Computed values

With MACE-MPA-0 (machine-learned potential), we obtain for CdSnAsSb (space group Cc) a volume of 32.5 Å³/atom.

With PBEsol, we obtain for Cd5S2Se2Te (space group P1) a volume of 22.4 Å³/atom.

With r2SCAN, we obtain for MgSc2ZrO6 (space group R3) a volume of 11.7 Å³/atom.

With r2SCAN, we obtain for ordered Mg<sub>0.25</sub>Hg<sub>0.75</sub>Te (space group Amm2) a volume of 35.1 Å³/atom.

Calculations on ErIrSi<sub>3</sub> (space group I4mm) with PET-OMat-S (machine-learned potential) yield a volume of 17.1 Å³/atom.

Calculations on Sn2Pb2SeTe3 (space group Cmmm) (at 3 GPa) with TM yield a volume of 29.5 Å³/atom.

With r2SCAN, we obtain for BaCdBiF (space group P4/nmm) a volume of 26.9 Å³/atom.

With PET-OMat-S+D3(BJ) (machine-learned potential), we obtain for hexagonal strontium nickelate (space group P6<sub>3</sub>/mmc) (-3% [1-100] uniaxial strain) a volume of 11.7 Å³/atom.

With r2SCAN+rVV10, we obtain for YbFe<sub>2</sub>Ge<sub>2</sub> (space group I4/mmm) (ferromagnetic (001) planes stacked antiferromagnetically) a volume of 16.3 Å³/atom.

Calculations on Hf3ZrS8 (space group R-3m) with r2SCAN+D3(BJ) yield a volume of 22.8 Å³/atom.

With r2SCAN, we obtain for InAl3Sb2As2 (space group R3m) a volume of 27.4 Å³/atom.

With PBEsol, we obtain for MgHf2Ni4Al (space group P-3m1) a volume of 14.4 Å³/atom.

Calculations on MgFePd<sub>6</sub> (space group Cmcm) with PET-OMat-S (machine-learned potential) yield a volume of 15.1 Å³/atom.

With MACE-MPA-0 (machine-learned potential), we obtain for nickel(III) sulfide (space group R-3) a volume of 15.6 Å³/atom.

Calculations on ordered Cd<sub>0.25</sub>Hg<sub>0.75</sub>S<sub>0.25</sub>Te<sub>0.75</sub> (space group Pmm2) with PBEsol yield a volume of 31.9 Å³/atom.

Calculations on ScMnPd<sub>4</sub> (space group F-43m) with r2SCAN yield a volume of 16.8 Å³/atom.

With PET-OMat-S (machine-learned potential), we obtain for V<sub>2</sub>GaS<sub>4</sub> (space group I4<sub>1</sub>/amd) (+2% [110] uniaxial strain) a volume of 18.7 Å³/atom.

With HSE06, we obtain for La<sub>8</sub>Sb<sub>3</sub>As<sub>2</sub>S<sub>3</sub> (space group C2/m) (+1% [001] uniaxial strain) a volume of 30.2 Å³/atom.

With PET-MAD-S 1.6 (machine-learned potential), we obtain for ordered Cd<sub>0.5</sub>Hg<sub>0.5</sub>Se (space group P4/mmm) (pressurized to 0.5 GPa) a volume of 23.4 Å³/atom.

With LDA, we obtain for ferrous pyrophosphate (space group C2/m) (+1% [010] uniaxial strain) a volume of 10.5 Å³/atom. Experiment gives unstrained Fe2P2O7 (P21/c) a volume of 10.37 Å³/atom (296 K, diffraction).

Calculations on rock-salt scandium monoselenide with rSCAN yield a volume of 20.4 Å³/atom. Measurements on it find a volume of 20.09 Å³/atom (diffraction).

Calculations on Ga4P3As (space group I-42m) with r2SCAN yield a volume of 20.8 Å³/atom.

Calculations on AuIn<sub>3</sub>P<sub>2</sub>Te<sub>2</sub> (space group P-4m2) with r2SCAN yield a volume of 29.4 Å³/atom.

With r2SCAN, we obtain for YCu<sub>2</sub>AlGa (space group I4mm) (pressurized to 5 GPa) a volume of 16.3 Å³/atom.